First-principles data

(011̄2)-oriented Bi₂O₁₂Sr₇ surface (R32), slab: large
functional: the study of adsorption in HSE06 (starting from r2SCAN's structures)
adsorption energy of H by HSE06: -1.81 eV

NdFeSi (P4/nmm)
functional: r2SCAN+rVV10
remark: 4f moments left out
net moment: 0.00 μB per atom
experimental value: saturation moment per atom = 0.467 μB (PbFCl type)

ordered Hg₀.₂Zn₀.₈Te (I4̄)
functional: r2SCAN
net moment: 0.00 μB per atom

Y7ThN8 (Fm-3m)
functional: r2SCAN
volume: 15.0 Å³ per atom

(131)-oriented Co₄Fe₅Si surface (Cmmm)
functional: r2SCAN
surface energy: 2.71 J/m²

K₃OSb (Cm)
functional: HSE06
calculated least direct gap: 1.67 eV
calculated band gap with spin-orbit coupling: 1.54 eV

Mg2Zn (Fddd)
functional: r2SCAN
energy of formation: -0.08 eV per atom

BaCu2O4 (I41/a)
functional: HSE06
calculated least direct gap: 2.26 eV

C₂MoTi (R3̄m)
functional: PBEsol
density: 7.03 g/cm³
energy above competing phases: 51 meV/atom
states at Fermi level: 0.30 per eV per atom

Ba₂In₃LaO₂Sc₄ (I4/mmm)
functional: r2SCAN
volume: 25.3 Å³ per atom

zinc tungsten oxide (ZnWO₄) (Cmcm)
functional: r2SCAN+U
density: 6.55 g/cm³
energy above competing phases: 78 meV/atom
experimental value: ZnWO4 (P2/c): density = 7.8 g/cm³ (experimental density)

AlCoY (Imma), neutral Y vacancy
functional: r2SCAN
change of the net moment by a vacancy: 0.65 μB

(011̄2)-oriented In₂P₂Pt₃ surface (R3̄m)
functional: r2SCAN+rVV10
surface energy: 1.18 J/m²

LiNbO3-type gallium iron oxide
functional: r2SCAN+U
volume: 9.9 Å³ per atom

inverse perovskite Ba₃GeO (Pnma)
functional: r2SCAN+rVV10
calculated least direct gap: 0.45 eV
experimental value: optical gap = 0.58 eV (at an unstated temperature, by diffuse reflectance, on a polycrystal)

zirconium(IV) carbide (ZrC) (P6₃/mmc)
functional: r2SCAN
calculated band gap: 0.00 eV

Ag₂CsI₃ (Cmcm)
functional: r2SCAN+rVV10
density: 5.61 g/cm³
cohesive energy: 2.68 eV/atom

GeSc₂Se₄ (Fd3̄m)
functional: the study of doping limits (r2SCAN+rVV10, against HSE06's band edges)
n-type doping limit below the conduction-band bottom: 1.10 eV
p-type doping limit above the valence-band top: -0.35 eV
lower doping limit: -0.35 eV

Li₂Na₂O₆TeZn (Fddd)
functional: HSE06
calculated band gap: 3.97 eV

(101̄)-oriented monoclinic strontium zinc tungstate surface
functional: r2SCAN
surface energy: 1.02 J/m²

(0001)-oriented Pd₂SnSr surface (P6₃/mmc)
functional: r2SCAN
work function: 1.79 eV

Cu₃PS₂Se₂ (Pc)
functional: a fit to the RPA's screening (on r2SCAN's bands)
inverse range of the screening: 1.28 Å⁻¹

(100)-oriented chalcopyrite Sb₂SiZn surface
functional: the study of adsorption in HSE06 (starting from r2SCAN's structures)
adsorption energy of O by HSE06: -1.14 eV
adsorption energy of S by HSE06: -1.71 eV
adsorption energy of O less that of S by HSE06: 0.57 eV

N₁₀O₆Re₄Si₅Zn₃ (R3m), without spin polarization
functional: r2SCAN
calculated least direct gap: 2.50 eV